DFT results

vacancy-ordered double perovskite cesium hexabromoplatinate was studied in r2SCAN+rVV10, where its density equals 5.26 g/cm³, its energy above competing phases equals -143 meV/atom and its cohesive energy equals 3.08 eV/atom.
BaMn<sub>2</sub>P<sub>2</sub> in P-3m1 was studied in r2SCAN meta-GGA, where its largest atomic moment equals 3.91 μB, its magnetisation equals 0.00 T and its lead of parallel spins over the best other order equals -328.5 meV per magnetic atom. In experiments on BaMn2P2 (I4/mmm), the ordered moment is 4.2 μB (for Mn, give or take 0.1, at a low temperature).
VIBr<sub>2</sub> in C2/c was studied in r2SCAN+rVV10, where its density equals 4.60 g/cm³, its energy above competing phases equals 25 meV/atom, its cohesive energy equals 3.32 eV/atom and its states at Fermi level equals 0.18 per eV per atom.
ZnHfO<sub>3</sub> in R-3 was studied in HSE06 hybrid DFT, where its formation energy equals -2.68 eV/atom.
Within r2SCAN+U, Li<sub>2</sub>Ni<sub>3</sub>SnO<sub>8</sub> in C2/m is found to have a formation energy of -1.43 eV/atom.
Zn<sub>2</sub>Ni<sub>3</sub>F<sub>15</sub> in P1 was studied in r2SCAN+U (remark: the magnetic order is undecided), where its magnetic moment equals 0.05 μB/atom.
Within r2SCAN meta-GGA, KMgAlF<sub>6</sub> in P4mm is found to have a magnetic moment of 0.00 μB/atom.
Nb<sub>3</sub>SiC in Cmcm was studied in r2SCAN meta-GGA, where its volume equals 14.4 Å³/atom.